We ran r²SCAN on trirutile Ta2VO6 and found that its density is 8.15 g/cm³, its energy above competing phases is -46 meV/atom and its cohesive energy is 7.15 eV/atom.
We ran GGA-PBEsol on orthorhombic TiVSi4 (F222, #22) and found that its energy of formation is -0.6 eV per atom.
When orthorhombic MgSnAsP (I212121, #24) is calculated with HSE, the theoretical band gap is 1.7 eV.
When Na6WNiAs4 (I222) is calculated with r2SCAN+rVV10, the shear modulus is 19 GPa and the Young's modulus is 48 GPa.
We ran r2SCAN+rVV10 on AlGe8Sb (R3m) and found that its density is 5.06 g/cm³, its energy above competing phases is 50 meV/atom and its cohesive energy is 3.90 eV/atom.
When orthorhombic Ba3GaN3 (Pnma, #62) (temperature: 900, bands: hse06, carriers: electrons, doping: 19) is calculated with strained cells' stresses (r2SCAN), the longitudinal modulus, as AMSET was given it is 51 GPa.
When vaterite LuBO3 (C2/c, #15) (temperature: 300) is calculated with HSE, the lattice thermal conductivity along c at 300 K by the Boltzmann equation in HSE06 is 4.96 W/(m K).
We ran r²SCAN on a (110) slab of orthorhombic Fe5IrB2 (Amm2, #38) and found that its work function is 5.0 eV.
We ran r²SCAN on SrAg4In8 (I4/mmm) and found that its density is 7.96 g/cm³, its energy above competing phases is 28 meV/atom, its cohesive energy is 2.67 eV/atom and its states at Fermi level is 0.30 per eV per atom.
We ran r²SCAN on TiTaRe2 (P4/mmm) and found that its energy of formation is -0.5 eV per atom.
We ran r2SCAN+rVV10 on triclinic As2O2Se (P1, #1) and found that its density is 4.32 g/cm³, its energy above competing phases is 17 meV/atom and its cohesive energy is 3.80 eV/atom.
When Y3Zr9Pt9Au3Sb16 (R3m) is calculated with r²SCAN, the net moment is 0.0 μB per atom.
We ran strained cells' levels (r2SCAN, without spin-orbit coupling) on CdZnSb4 (P21/c) and found that its electrons' deformation potential is 2.5 eV.
When cubic SnMoO4 (P213, #198) is calculated with r²SCAN, the energy of formation is -1.9 eV per atom.
When monoclinic CaDy3WMn3B16 (Pm, #6) is calculated with r²SCAN (remark: 4f moments left out; the magnetic order is undecided), the largest atomic moment is 2.22 μB, the magnetisation is 0.19 T, the size of the spin polarisation at Fermi level is 40 % and the lead of parallel spins over the best other order is -1 meV per magnetic atom.
We ran r2SCAN+rVV10 on monoclinic Sc2Sn3Te6 (C2/m, #12) and found that its bulk modulus is 45 GPa.
When orthorhombic Y3Ta3OsIr4PtSb6 (Pmm2, #25) is calculated with Meep, on r2SCAN with the gap of HSE06, the wire-grid extinction ratio at 365 nm is 49.4 dB and the wire-grid transmittance at 365 nm is 60 %.
As measured, WSe2 (2H, P63/mmc) has a band gap of 1.3 eV (time-resolved ARPES). As measured, WSe2 (P63/mmc) has a smallest direct gap of 1.69 eV (0 K, reflectance of the A exciton) and a density of 9.32 g/cm³. We ran HSE06+D3 on rhombohedral WSe2 (R3m, #160) and found that its theoretical least direct gap is 2.26 eV, its theoretical band gap with spin-orbit coupling is 1.09 eV, its density is 9.97 g/cm³ and its energy above competing phases is -634 meV/atom.
As measured, MoSi2 (I4/mmm) has a Young's modulus of 407 GPa. As measured, MoSi2 (tetragonal, I4/mmm) has a shear modulus of 166.5 GPa (sample density 6.041 g/cm3, about 97% dense). We ran r²SCAN on β-MoSi2 and found that its shear modulus is 165 GPa and its Young's modulus is 397 GPa.
We ran r²SCAN on cubic Sr2MgSnO6 (Fm-3m, #225) and found that its root-mean-square Fermi velocity is 2.54 10⁵ m/s, its plasma frequency along a is 2.28 eV, its plasma frequency along b is 2.28 eV and its plasma frequency along c is 2.28 eV.
When tetragonal ordered CdSe0.5S0.5 (P-4m2, #115) is calculated with AFQMC on the volume (with the RPA's size correction), the volume by AFQMC is 26.54 Å³ per atom, the correction by AFQMC to the volume is -1.9 % and the bulk modulus by AFQMC is 60 GPa.
We ran revTPSS on orthorhombic YInRh2O6 (Pmc21, #26) and found that its theoretical least direct gap is 1.14 eV.
We ran HSE on orthorhombic BaGe2O5 (Pbam, #55) and found that its theoretical least direct gap is 3.44 eV, its density is 5.99 g/cm³ and its energy above competing phases is 207 meV/atom.
When Cs3NbTe4 (Pnma) is calculated with r2SCAN+rVV10, the volume is 46 Å³ per atom.